Calculated properties

With HSEsol, we obtain for GaIn2B3Sb6 [P3m1] a theoretical band gap of 0.0 eV. Calculations on Hf2RuNb2N5 [R3m] with PBE (remark: doubtful) yield a density of states within about 0.2 eV of the Fermi level of 0.267 states/eV per atom. With GFN1-xTB (tight binding), we obtain for ordered AlP0.5As0.5 [P3m1] a shear modulus (Hill average) of 32.98 GPa, a Young's modulus (Hill average) of 85.26 GPa, an elastic constant C11 of 116.9 GPa, an elastic constant C12 of 51.93 GPa, an elastic constant C13 of 35.61 GPa and an elastic constant C33 of 137.2 GPa. Calculations on ordered PbS0.125Se0.5Te0.375 [P3m1] with PW91 (remark: doubtful: it includes the strain energy of another functional's geometry) yield a formation energy of -0.4 eV per atom. With PBEsol, we obtain for lithium hexafluoroarsenate [R-3] (-3% uniaxial strain along [11-20]) a lattice constant c of 13.30 Å, a density of 3.404 g/cm³, a mean distance to the nearest neighbour of 1.802 Å, a shortest distance from As to its first shell of neighbours of 1.769 Å, a longest distance from As to its first shell of neighbours of 1.771 Å and a mean transverse strain of 0.247 %. In the lab, unstrained LiAsF6 (R-3) shows a = 5.016, c = 13.028 Å (powder XRD). With PBE, we obtain for ordered Cd0.5Zn0.5S0.5Se0.5 [P3m1] (-1% biaxial strain in the (0001) plane) (remark: doubtful) a mean electronic relative permittivity of 6.685. Calculations on Na2H2OSe [Pm] with LDA yield an electron effective mass of 0.32 electron masses. Calculations on rock-salt GeS [Fm-3m] with revPBE (remark: doubtful: it includes the strain energy of another functional's geometry) yield an energy relative to the Cmcm structure of -5.55 meV/atom. Calculations on Cu3Ni [Pm-3m] with PET-OMat-S (machine-learned potential) yield a volume of 11 Å³ per atom. Calculations on hexagonal barium bromide with HSE06@PBE yield a theoretical band gap of 4.9 eV. Calculations on ordered In0.5Ga0.5As0.5Sb0.5 [R3m] with PBE+D3(BJ) yield a theoretical band gap of 0.0 eV. With PBE, we obtain for Ti5C2N3 [I4/mmm] (+3% uniaxial strain along [001]) a lattice constant a of 3.011 Å, a lattice constant c of 22.07 Å, a density of 5.069 g/cm³, a mean distance to the nearest neighbour of 2.129 Å, a shortest distance from C to its first shell of neighbours of 2.129 Å and a longest distance from C to its first shell of neighbours of 2.212 Å. Calculations on HfSn5O6 [P-6] with PBEsol yield a density of states within about 0.4 eV of the Fermi level of 0.179 states/eV per atom. With PBEsol, we obtain for Li2PdIn [F-43m] a volume of 16 Å³ per atom. With r2SCAN, we obtain for LiBiV2O7 [C2] (+1.6% uniaxial strain along [001]) (remark: doubtful) an electron effective mass of 2.11 electron masses. With PBEsol, we obtain for SnHf3O8 [P3m1] a formation energy of -2.8 eV per atom.